Calculated properties

With PW91+SOC, we obtain for Ti$_{3}$Bi [P6$_{3}$/mmc] (+2% isotropic strain within the (0001) plane) an electronic density of states near the Fermi level (within about 0.2 eV) of 1.611 states/eV per atom. With GGA-PBEsol, we obtain for α-elemental tantalum (+1.5% (001) biaxial strain, out-of-plane dimension fixed) (remark: doubtful) a strain energy per atom of 10.46 meV/atom. With GGA-PBEsol, we obtain for CsRbAl$_{2}$BrCl$_{5}$ [Imm2] a D$_{calc}$ of 3.111 g/cm³, an avg. NN distance r$_{NN}$ of 2.662 angstrom, a lattice parameter a of 7.253 angstrom, a unit-cell parameter b of 7.322 angstrom, a unit-cell parameter c of 10.64 angstrom and an avg. NN distance at the Al site (6 neighbors) of 2.605 angstrom. With SevenNet-0 (machine-learned potential), we obtain for SnSiGe$_{2}$ [R3m] a cell volume per atom of 25.5 Å3/atom. Calculations on SrGaGeH [P3m1] with GGA-PBEsol yield a cell volume per atom of 18.6 Å3/atom. With GGA-PBE, we obtain for NbMnSi [P$\bar{6}$2m] an electronic density of states near the Fermi level (within about 0.2 eV) of 0.659 states/eV per atom, a spin polarization near E$_{F}$ of 41.59 % and a largest local magnetic moment (spin contribution) of 0.695 μ_B. Calculations on Ti$_{2}$TaNi$_{6}$Pt$_{3}$ [Pmm2] with GGA-PBE yield an electronic density of states near the Fermi level (within about 0.4 eV) of 0.565 states/eV per atom. Calculations on NaNbSe2 [P63/mmc] with PET-OMAD-S (machine-learned potential) yield a cell volume per atom of 20.0 Å3/atom. In the lab, it shows a volume of 20.10 Å³/atom (diffraction). With GGA-PBEsol, we obtain for Hf$_{2}$VWMn$_{4}$ [R$\bar{3}$m] a cell volume per atom of 13.6 Å3/atom. With SevenNet-0 (machine-learned potential), we obtain for L10 FePt [P4/mmm] a cell volume per atom of 14.1 Å3/atom. In experiments on it, the volume is 13.70 Å³/atom (diffraction). With GGA-PBE, we obtain for TiZrO$_{4}$ [P2$_{1}$/m] a theoretical band gap of 2.83 eV. Experimentally, TiZrO4 (alloy, Pbcn) has a band gap of 3.65 eV (diffuse reflectance at room temperature). Calculations on lonsdaleite germanium ([1$\bar{1}$00], [0001] shear strain component = +1.5%) with GGA-PBE (remark: without LO-TO splitting) yield a highest optical phonon frequency at Γ of 283 cm^-1. Experimentally, unstrained Ge (4-layer polytype, P63/mmc) has a highest zone-centre phonon of 299 cm⁻¹ (powder, Raman).